DFT results

## TiGdO3Cl in C2/m, monoclinic
r2SCAN results
atomic volume: 15.3 Å^3/atom

## BiZnK in P6_3/mmc, hexagonal
r2SCAN results
atomic volume: 33.6 Å^3/atom

## RbSiF5 in R32, rhombohedral
r2SCAN results
atomic volume: 16.7 Å^3/atom

## rock-salt PbTe in Fm-3m, cubic
r2SCAN+rVV10 results
atomic volume: 34.2 Å^3/atom
experimental value: volume = 33.60 Å³/atom (diffraction)

## ordered Ga0.25Al0.75P in P2_1, monoclinic
r2SCANh results
atomic volume: 20.4 Å^3/atom

## Rb2CsAs in P-3m1, trigonal
r2SCAN+rVV10 results
atomic volume: 43.2 Å^3/atom

## PtNi3MgGd in R3m, rhombohedral
r2SCAN+rVV10 results
atomic volume: 14.9 Å^3/atom

## marcasite-type NiSe2 in Pnnm, orthorhombic
r2SCAN results
atomic volume: 18.7 Å^3/atom
experimental value: NiSe2 (Pa-3): volume = 17.67 Å³/atom (diffraction)